First-principles data

Task: estimate the r²SCAN result for MnFe$_{6}$Al$_{5}$ (Cmmm).
Answer: bulk modulus 99 GPa

Q: What does HSE06 give for ilmenite-type LiTaO3 (R-3)?
A: The calculated least direct gap is 6.20 eV, the calculated band gap with spin-orbit coupling is 6.15 eV, the density is 6.96 g/cm³ and the energy above competing phases is 46 meV/atom.
Experimentally, LiTaO3 (R3c) has a smallest direct gap of 4.9 eV (298 K), a band gap of 4.64 eV (optical absorption edge) and a density of 7.3 g/cm³.

Q: What does HSE06 give for Li$_{2}$MgGeTe$_{4}$ (I$\bar{4}$)?
A: The calculated least direct gap is 2.15 eV and the calculated band gap with spin-orbit coupling is 1.64 eV.

Task: estimate the r2SCAN+U result for Co3Al2Si3O12 (Ia-3d).
Answer: volume 9.4 Å³ per atom
In the lab, it shows a volume of 9.40 Å³/atom (diffraction).

Task: estimate the HSE06 result for Cd$_{2}$BeO$_{3}$ (Cmc2$_{1}$).
Answer: volume 12.1 Å³ per atom

Task: estimate the r²SCAN result for the Lu$_{3}$Pd(031) surface (Pnma).
Answer: surface energy 1.21 J/m²

Task: estimate the r²SCAN result for Mn$_{2}$Al$_{5}$ (P6$_{3}$/mmc).
Answer: density 3.97 g/cm³, energy above competing phases 12 meV/atom, cohesive energy 3.72 eV/atom and states at Fermi level 0.28 per eV per atom

Q: What does r2SCAN+rVV10 give for the alpha-germanium nitride(11$\bar{2}$0) surface (remark: may be polar)?
A: The surface energy is 2.24 J/m².